Calculated properties

1. Si13As9 in P2/m, temperature: 300: Boltzmann equation in r2SCAN mean lattice thermal conductivity at 300 K by the Boltzmann equation in r2SCAN 23.99 W/(m K), lattice thermal conductivity in r2SCAN at 300 K in the worst direction 2.45 W/(m K), ratio of the lattice thermal conductivity in r2SCAN at 300 K in the best direction to that in the worst 20.4, mean width of the phonons, as a share of their frequency, in r2SCAN at 300 K 0.3 %, share of the lattice thermal conductivity that is tunnelling between modes at 300 K by the Boltzmann equation in r2SCAN 1.00 %
2. AlSiCN in R3m, temperature: 300, grain: 2: Boltzmann equation in r2SCAN mean lattice thermal conductivity at 300 K by the Boltzmann equation in r2SCAN 258.95 W/(m K), lattice thermal conductivity in its worst direction at 300 K by the Boltzmann equation in r2SCAN 220.37 W/(m K), ratio of the best direction's lattice thermal conductivity to the worst's at 300 K by the Boltzmann equation in r2SCAN 1.26, mean width of the phonons, as a share of their frequency, at 300 K by the Boltzmann equation in r2SCAN 0.16 %, share of the lattice thermal conductivity that is tunnelling between modes at 300 K by the Boltzmann equation in r2SCAN 0.21 %, mean lattice thermal conductivity in grains of 2 nm at 300 K by the Boltzmann equation in r2SCAN 4.67 W/(m K)
3. BeSiO3 in Aem2, temperature: 300: Boltzmann equation in r2SCAN mean lattice thermal conductivity at 300 K by the Boltzmann equation in r2SCAN 35.30 W/(m K), lattice thermal conductivity in r2SCAN at 300 K in the worst direction 27.0 W/(m K), ratio of the best direction's lattice thermal conductivity to the worst's at 300 K by the Boltzmann equation in r2SCAN 1.61, mean width of the phonons, as a share of their frequency, at 300 K by the Boltzmann equation in r2SCAN 0.81 %, share of the lattice thermal conductivity that is tunnelling between modes at 300 K by the Boltzmann equation in r2SCAN 0.89 %
4. α-NaAlO2, temperature: 300, grain: 20: Boltzmann equation in r2SCAN mean lattice thermal conductivity at 300 K by the Boltzmann equation in r2SCAN 23.00 W/(m K), lattice thermal conductivity in its worst direction at 300 K by the Boltzmann equation in r2SCAN 13.28 W/(m K), ratio of the best direction's lattice thermal conductivity to the worst's at 300 K by the Boltzmann equation in r2SCAN 2.10, mean width of the phonons, as a share of their frequency, at 300 K by the Boltzmann equation in r2SCAN 1.06 %, share of the lattice thermal conductivity that is tunnelling between modes at 300 K by the Boltzmann equation in r2SCAN 1.03 %, mean lattice thermal conductivity in r2SCAN at 300 K in grains of 20 nm 11.7 W/(m K)
5. K2AuAl3Te6 in C2/c, temperature: 300: Boltzmann equation in r2SCAN mean lattice thermal conductivity at 300 K by the Boltzmann equation in r2SCAN 0.38 W/(m K), lattice thermal conductivity in its worst direction at 300 K by the Boltzmann equation in r2SCAN 0.24 W/(m K), ratio of the best direction's lattice thermal conductivity to the worst's at 300 K by the Boltzmann equation in r2SCAN 1.97, mean width of the phonons, as a share of their frequency, in r2SCAN at 300 K 5.2 %, share of the lattice thermal conductivity that is tunnelling between modes in r2SCAN at 300 K 42 %
6. MgCdCl4 in P2/m, temperature: 300: Boltzmann equation in r2SCAN+rVV10 mean lattice thermal conductivity at 300 K by the Boltzmann equation in r2SCAN 2.88 W/(m K), lattice thermal conductivity in r2SCAN with dispersion forces at 300 K in the worst direction 0.94 W/(m K), ratio of the best direction's lattice thermal conductivity to the worst's at 300 K by the Boltzmann equation in r2SCAN 4.72, mean width of the phonons, as a share of their frequency, in r2SCAN with dispersion forces at 300 K 3.7 %, share of the lattice thermal conductivity that is tunnelling between modes at 300 K by the Boltzmann equation in r2SCAN 5.98 %
7. scheelite ZrGeO4, temperature: 300: Boltzmann equation in r2SCAN mean lattice thermal conductivity at 300 K by the Boltzmann equation in r2SCAN 13.29 W/(m K), lattice thermal conductivity in r2SCAN at 300 K in the worst direction 9.70 W/(m K), ratio of the best direction's lattice thermal conductivity to the worst's at 300 K by the Boltzmann equation in r2SCAN 1.57, mean width of the phonons, as a share of their frequency, at 300 K by the Boltzmann equation in r2SCAN 1.10 %, share of the lattice thermal conductivity that is tunnelling between modes at 300 K by the Boltzmann equation in r2SCAN 3.00 %
8. Ga3GeCN3 in Pmn21, temperature: 300: Boltzmann equation in r2SCAN mean lattice thermal conductivity at 300 K by the Boltzmann equation in r2SCAN 125.51 W/(m K), lattice thermal conductivity in r2SCAN at 300 K in the worst direction 119.7 W/(m K), ratio of the best direction's lattice thermal conductivity to the worst's at 300 K by the Boltzmann equation in r2SCAN 1.10, mean width of the phonons, as a share of their frequency, at 300 K by the Boltzmann equation in r2SCAN 0.27 %, share of the lattice thermal conductivity that is tunnelling between modes at 300 K by the Boltzmann equation in r2SCAN 0.18 %
9. Na3Co3Ge4O14 in Cm, temperature: 300: Boltzmann equation in r2SCAN mean lattice thermal conductivity at 300 K by the Boltzmann equation in r2SCAN 8.63 W/(m K), lattice thermal conductivity in r2SCAN at 300 K in the worst direction 1.76 W/(m K), ratio of the lattice thermal conductivity in r2SCAN at 300 K in the best direction to that in the worst 7.3, mean width of the phonons, as a share of their frequency, in r2SCAN at 300 K 1.3 %, share of the lattice thermal conductivity that is tunnelling between modes at 300 K by the Boltzmann equation in r2SCAN 9.58 %
10. KAlO2 in Pna21, temperature: 300: Boltzmann equation in r2SCAN+rVV10 mean lattice thermal conductivity at 300 K by the Boltzmann equation in r2SCAN 2.02 W/(m K), lattice thermal conductivity in its worst direction at 300 K by the Boltzmann equation in r2SCAN 1.89 W/(m K), ratio of the best direction's lattice thermal conductivity to the worst's at 300 K by the Boltzmann equation in r2SCAN 1.10, mean width of the phonons, as a share of their frequency, in r2SCAN with dispersion forces at 300 K 7.2 %, share of the lattice thermal conductivity that is tunnelling between modes in r2SCAN with dispersion forces at 300 K 38 %
11. MgCdSb4 in F222, temperature: 300: Boltzmann equation in r2SCAN+rVV10 mean lattice thermal conductivity at 300 K by the Boltzmann equation in r2SCAN 2.37 W/(m K), lattice thermal conductivity in its worst direction at 300 K by the Boltzmann equation in r2SCAN 1.71 W/(m K), ratio of the best direction's lattice thermal conductivity to the worst's at 300 K by the Boltzmann equation in r2SCAN 1.70, mean width of the phonons, as a share of their frequency, at 300 K by the Boltzmann equation in r2SCAN 1.53 %, share of the lattice thermal conductivity that is tunnelling between modes at 300 K by the Boltzmann equation in r2SCAN 2.27 %
12. zinc-blende CdSe, temperature: 300: Boltzmann equation in r2SCAN mean lattice thermal conductivity at 300 K by the Boltzmann equation in r2SCAN 8.25 W/(m K), lattice thermal conductivity in its worst direction at 300 K by the Boltzmann equation in r2SCAN 8.25 W/(m K), ratio of the best direction's lattice thermal conductivity to the worst's at 300 K by the Boltzmann equation in r2SCAN 1.00, mean width of the phonons, as a share of their frequency, in r2SCAN at 300 K 2.8 %, share of the lattice thermal conductivity that is tunnelling between modes at 300 K by the Boltzmann equation in r2SCAN 1.75 % [experimental value: CdSe (P63mc): thermal conductivity = 9 W/(m K) (295 K)]
13. IrTeSe in Pnma, temperature: 300: Boltzmann equation in r2SCAN mean lattice thermal conductivity at 300 K by the Boltzmann equation in r2SCAN 14.82 W/(m K), lattice thermal conductivity in r2SCAN at 300 K in the worst direction 7.93 W/(m K), ratio of the lattice thermal conductivity in r2SCAN at 300 K in the best direction to that in the worst 3.3, mean width of the phonons, as a share of their frequency, in r2SCAN at 300 K 0.3 %, share of the lattice thermal conductivity that is tunnelling between modes at 300 K by the Boltzmann equation in r2SCAN 0.74 %
14. Al4Si3O12 in I-42d, temperature: 300: Boltzmann equation in r2SCAN mean lattice thermal conductivity at 300 K by the Boltzmann equation in r2SCAN 20.90 W/(m K), lattice thermal conductivity in r2SCAN at 300 K in the worst direction 16.2 W/(m K), ratio of the best direction's lattice thermal conductivity to the worst's at 300 K by the Boltzmann equation in r2SCAN 1.43, mean width of the phonons, as a share of their frequency, at 300 K by the Boltzmann equation in r2SCAN 0.65 %, share of the lattice thermal conductivity that is tunnelling between modes at 300 K by the Boltzmann equation in r2SCAN 4.77 %